First-principles data

| Crystal | Symmetry | Case | Method | Remark | Result | experimental value |
|---|---|---|---|---|---|---|
| Ge2VSbS5 | P3m1 | - | r2SCAN+rVV10 | - | largest spin moment on one atom 2.090 μB | - |
| Sc2InAlO6 | R3 | -1% biaxial strain in the (0001) plane | r2SCAN | doubtful: two programs disagree under PBEsol | hole mass (harmonic mean over directions) 1.888 m_e | - |
| tungsten digermanide | I4/mmm | (100) biaxial strain, ε = +0.5% | CHGNet 0.3.0 (machine-learned potential) | - | lowest optical phonon at the zone centre (negative if imaginary) 72.36 cm⁻¹ | - |
| GaIn2BSb4 | Pm | - | PBEsol | - | density of states within about 0.2 eV of the Fermi level 0.145 states/eV per atom | - |
| MnV | Pm-3m | - | r2SCAN | - | volume 11.6 Å³/atom | volume = 12.19 Å³/atom (diffraction) |
| CdGa2GeN4 | I-4 | - | PBEsol | - | volume 12.2 Å³/atom | - |
| SiSn | P3m1 | - | PBE | - | density 4.362 g/cm³; mean distance to the nearest neighbour 2.589 Å; lattice constant a 4.260 Å; lattice constant c 10.67 Å; mean distance from the Sn site to its 4 nearest neighbours 2.693 Å | - |
| Mo2SeTe3 | P3m1 | -0.75% biaxial strain in the (0001) plane | revTPSS | - | calculated band gap 0.46 eV | - |
| hcp metallic silver | - | (0001) biaxial strain, ε = -1.5% | PBEsol | - | strain normal to the (0001) plane 1.242 % | - |
| SnGeO4 | Cmmm | +0.75% shear strain between [010] and [001] | PBE0@PBE | - | calculated band gap 3.07 eV | - |
| GeSi3 | Pmn21 | (010) biaxial strain, ε = +3% | PBEsol | - | longest distance from Ge to its first shell of neighbours 2.446 Å; strain normal to the (010) plane -1.268 % | - |
| Si3Sb4 | I-43d | - | PBE | - | density 4.949 g/cm³; mean distance to the nearest neighbour 2.651 Å; lattice constant a 9.153 Å; mean distance from the Sb site to its 3 nearest neighbours 2.651 Å | - |
| GeSiO4 | I41md | - | PBEsol | - | volume 8.8 Å³/atom | - |
| strontium disilicide | P6/mmm | - | PBE | - | volume 23.2 Å³/atom | SrSi2 (P4332): volume = 23.26 Å³/atom (diffraction) |
| NBT | P4mm | (001) in-plane biaxial strain of +1.5%, no out-of-plane cell relaxation | LDA | without LO-TO splitting | highest zone-center phonon 772 cm-1 | - |
| MnSbO3 | R3m | (0001) in-plane biaxial strain of -3%, no out-of-plane cell relaxation | MACE-MPA-0 (machine-learned potential) | - | energy relative to the unstrained cell 18.34 meV/atom; mean in-plane stress, positive in tension -8.165 GPa | - |
| NaMgAs | P4/nmm | - | PBE0@PBE | - | calculated band gap 2.29 eV | - |
| Heusler FeCo2Si | - | (001) biaxial strain, ε = +0.5% | PBEsol | - | volume 10.8 Å³/atom | - |
| zirconium orthogermanate | I-4m2 | under 6 GPa pressure | SevenNet-0+D3(BJ) (machine-learned potential) | without LO-TO splitting | highest zone-center phonon 742 cm-1 | ZrGeO4 (I41/a) at ambient pressure: highest zone-centre phonon = 802 cm⁻¹ (powder, Raman spectroscopy) |
| Sr2HfFeO6 | Fm-3m | (001) biaxial strain, ε = +0.8% | SevenNet-0 (machine-learned potential) | - | energy relative to the unstrained cell -0.454 meV/atom; mean in-plane stress, positive in tension 0.057 GPa | - |
| CuBiS2 | P3m1 | - | PBE | - | density of states within about 0.2 eV of the Fermi level 0.552 states/eV per atom; mean Fermi velocity 3.849 10⁵ m/s | - |
| InGaP2 | P3m1 | P3m1-ordered, unlike-pair fraction 25% | GFN1-xTB (tight binding) | - | volume 24.1 Å³/atom | - |
| NbWSe4 | C2/m | (100) biaxial strain, ε = +1% | PBE+D3(BJ) | - | volume 20.8 Å³/atom | - |
| zinc telluride | - | (111) in-plane biaxial strain of +2%, no out-of-plane cell relaxation | LDA | - | calculated smallest direct gap 1.065 eV | unstrained ZnTe (zincblende, F-43m): band gap = 2.28 eV (300 K) |
| shandite-type Ni3Sn2S2 | R-3m | (10-10) biaxial strain, ε = -0.5% | PBEsol | - | density of states within about 0.2 eV of the Fermi level 0.498 states/eV per atom; energy relative to the unstrained cell 0.425 meV/atom; mean in-plane stress, positive in tension -0.828 GPa | - |
| ZrV2N3 | I4/mmm | - | r2SCAN | - | lattice constant a 3.046 Å; lattice constant c 12.98 Å; density 6.482 g/cm³; mean distance to the nearest neighbour 2.021 Å | - |
| 2H-LiNbS2 | P63/mmc | - | HSE06 | - | calculated band gap 1.15 eV | - |
| MgZnSiO4 | Imma | +1.6% biaxial strain in the (001) plane, other dimensions held | PBEsol | - | calculated band gap 2.60 eV | - |
| Ti3VSi8 | Amm2 | - | PET-OMat-S (machine-learned potential) | - | lowest optical phonon at the zone centre (negative if imaginary) 174.8 cm⁻¹ | - |
| NiCoCu2In2 | P-6m2 | on the lattice of NiAgCu2In2 | PBE | - | density of states within about 0.2 eV of the Fermi level 0.796 states/eV per atom; spin polarisation near the Fermi level -38.71 %; largest spin moment on one atom 0.991 μB | - |
| Sn2SO | - | freestanding sheet, ε_biax = -1% in plane | PBEsol | - | energy relative to the unstrained cell 1.287 meV/atom; mean in-plane stress, positive in tension -0.426 N/m | - |
| Zr2WMoN4 | Cm | (001) biaxial strain, ε = +1% | PET-OMAD-S (machine-learned potential) | - | volume 11.1 Å³/atom | - |